In experiments on GaAlO3 (alloy, R-3c), the band gap is 6.45 eV (film, XPS energy-loss onset). When rhombohedral GaAlO3 (gallium aluminum oxide) (space group R-3, no. 148) is calculated with HSE06@PBE, the calculated minimum direct energy gap is 5.962 eV.
We ran r2SCAN+D3(BJ) on a sheet of monoclinic InSe (space group C2/m) (2 layers) and found that its mean nearest-neighbour distance is 2.659 angstrom, its z_max − z_min of the atomic positions is 8.119 angstrom and its average spacing between adjacent layers is 4.843 angstrom.
When monoclinic ordered GeS0.2Te0.8 (space group Cm, no. 8) is calculated with MACE-MPA-0 (machine-learned potential), the formation energy is -0.1 eV/atom.
We ran PBEsol on a (0001)-oriented slab of tellurium (about 12 Å thick, with selenium in place of the outermost tellurium) (remark: doubtful) and found that its workfunction is 5.8 eV.
When InGaS3 (space group R3c) is calculated with MACE-MPA-0 (machine-learned potential), the formation energy is -0.5 eV/atom.
When the rhombohedral Ir-Cu-Al compound IrCuAl4(11-20) surface (space group R-3m, no. 166) (film 8.3 angstroms in thickness) is calculated with r²SCAN, the D(E) averaged from about 0.2 eV below to about 0.2 eV above EF is 0.436 states/eV per atom.
When orthorhombic As2BiMg6Sb (space group Fmm2, no. 42) is calculated with RPBE, the calculated HOMO-LUMO gap is 0.141 eV.
We ran PBEsol on the (11-20) surface of CoMnN2 (space group R3m) (4.5 Å film) (remark: doubtful) and found that its surface energy per unit area is 1.7 J m-2.
When the (111) surface of L12 Pt3Zn (space group Pm-3m) (6.7 Å film) is calculated with PBEsol, the mean nearest-neighbour distance is 2.704 angstrom, the film thickness (nucleus to nucleus) is 4.580 angstrom and the minimum distance between any two atoms is 2.691 angstrom.
When the orthorhombic calcium diiodide(001) surface (space group Pnnm, no. 58) (film 4.5 angstroms in thickness) is calculated with HSE06@PBE, the calculated minimum direct energy gap is 5.194 eV.
We ran HSE06@PBE on a (010)-oriented surface of orthorhombic In2GaP3 (indium gallium phosphide) (space group Imm2, no. 44) (film 6.1 angstroms in thickness) and found that its IP is 5.4 eV.
We ran PBE on a neutral phosphorus-on-aluminum antisite (PAl) (site 3 of 7) in rhombohedral Al7As6P (space group R3m, no. 160) (supercell of 56 atoms) and found that its average outward displacement of the defect's nearest neighbors is 0.043 angstrom and its max. displacement of host atoms is 0.057 angstrom.
When trigonal ordered GaTe0.25Se0.75 (space group P3m1, no. 156) is calculated with PBE+D3(BJ), the a-axis lattice constant is 3.856 angstrom and the cell length c is 16.12 angstrom.
When a (100)-oriented surface of tetragonal BaCoFeAs2 (barium cobalt iron arsenide) (space group I-4m2, no. 119) (film 3.9 angstroms in thickness) is calculated with PBEsol (remark: doubtful), the mean nearest-neighbour distance is 2.473 angstrom, the film thickness (nucleus to nucleus) is 3.232 angstrom and the minimum distance between any two atoms is 2.255 angstrom.
We ran PBE+U on a substitutional iodine impurity at the sulfur site (IS) (next to 1 Cd and 3 Zn) in trigonal ordered Cd0.5Zn0.5S (space group P3m1, no. 156) (with 25% iodine) and found that its calculated max. energy gap near EF is 1.029 eV and its calculated HOMO-LUMO gap is 0.000 eV.
When In8Se5S3 (space group Cm) is calculated with PBE+D3(BJ), the a-axis lattice constant is 16.54 angstrom, the lattice parameter b is 3.968 angstrom, the cell length c is 13.73 angstrom, the density ρ is 5.242 g cm⁻³, the mean nearest-neighbour distance is 2.586 angstrom and the lattice angle β of the conventional cell is 97.61 °.
We ran PW91 on the (100) surface of InGa2N3 (space group Cmc21) (5.0 Å film) and found that its electron affinity (EA) is 4.7 eV.
We ran PBEsol+D3(BJ) on tetragonal ordered Na0.5Li0.5H (space group P4/mmm, no. 123) and found that its calculated energy band gap is 3.5 eV.
When a sheet of ScSbSe2Te (space group R3m) (2 layers) is calculated with PBE+D3(BJ) (remark: doubtful), the workfunction is 5.5 eV.
When the (010) surface of M'-YTaO4 (space group P2/c) (16.3 Å film) is calculated with PBE, the IP is 7.7 eV.
When the (111) surface of alpha-AuTi3 (space group Pm-3m) (7.0 Å film) is calculated with r²SCAN, the workfunction is 4.4 eV.
We ran PW91 on a (110)-oriented surface of cubic IrRhZnGe (iridium rhodium zinc germanide) (space group F-43m, no. 216) (film 4.3 angstroms in thickness) and found that its D(E) averaged from about 0.2 eV below to about 0.2 eV above EF is 0.671 states/eV per atom.
When Ti substituting for V in VCoNiSi3 (space group R3m) (1 in 4) is calculated with SevenNet-0 (machine-learned potential), the substitutional energy is -1.1 eV.
When a neutral molybdenum-on-niobium antisite (MoNb) in trigonal MoNbSSe3 (space group P3m1, no. 156) (relative to the pure elements, supercell of 24 atoms) is calculated with rev-vdW-DF2, the E_f is 0.5 eV.
We ran PBE+D3(BJ) on rhombohedral BrPPt2 (space group R3m, no. 160) and found that its D(E) averaged from about 0.2 eV below to about 0.2 eV above EF is 0.226 states/eV per atom and its Fermi-surface average of vF is 3.613 10⁵ m/s.
When the rhombohedral LN(11-20) surface (space group R3c, no. 161) (film 5.2 angstroms in thickness) is calculated with PBE, the mean nearest-neighbour distance is 1.859 angstrom, the film thickness (nucleus to nucleus) is 4.871 angstrom and the minimum distance between any two atoms is 1.792 angstrom.
When a (110) film of LiZnP (about 8 Å thick, with Hg for the outermost Li) is calculated with PBEsol, the workfunction is 4.9 eV.
When a 2D slab of monoclinic I2Te2Th (space group C2/m, no. 12) (1 layer thick) is calculated with LDA, the calculated minimum direct energy gap is 1.433 eV.
We ran PBE0@PBE on a (10-10)-oriented slab of gallium(III) nitride (thickness ≈ 8 Å) and found that its calculated energy band gap is 3.6 eV.
Measurements on MgCd3 (P63/mmc) find a volume of 21.22 Å³/atom (diffraction). We ran PET-OMat-S (machine-learned potential) on D019 MgCd3 (space group P63/mmc) and found that its atomic volume is 22 Å3/atom.
We ran r²SCAN on monoclinic Hf6CoNi3Si6 (hafnium cobalt nickel silicide) (space group Cm, no. 8) and found that its D(E) averaged from about 0.4 eV below to about 0.4 eV above EF is 0.494 states/eV per atom and its ΔE_mix vs. Cmcm Hf3Co2Si3 and Cmcm Hf3Ni2Si3 is 1.772 meV per atom.
We ran PBE on the rocksalt tantalum monocarbide(110) surface (space group Fm-3m, no. 225) (film 4.8 angstroms in thickness) and found that its mean nearest-neighbour distance is 2.186 angstrom, its film thickness (nucleus to nucleus) is 3.185 angstrom and its minimum distance between any two atoms is 2.129 angstrom.